Calculations on Ti in Fm-3m with GFN1-xTB (tight binding) yield a θ<sub>D</sub> from elastic constants of 473.5 K. Experimentally, Ti (P63/mmc) has a Debye temperature of 430 K (approximate). With BLYP, we obtain for Zr2VRu3Si3 in Amm2 (+2% biaxial strain in the (001) plane) a near-Fermi-level density of states (DOS, window half-width ≈ 0.2 eV) of 0.628 states/eV per atom, a spin polarization around the Fermi energy of 25.09 % and a maximum site-projected spin moment of 1.018 Bohr magnetons. With EAM (force field), we obtain for CoFe<sub>6</sub> in C2/m a bulk modulus B of 175 GPa. Calculations on h-ScN in P6<sub>3</sub>/mmc with GGA-PBEsol yield a mean atomic volume of 13.2 A^3/atom. In the lab, ScN (Fm-3m) shows a volume of 10.94 Å³/atom (diffraction).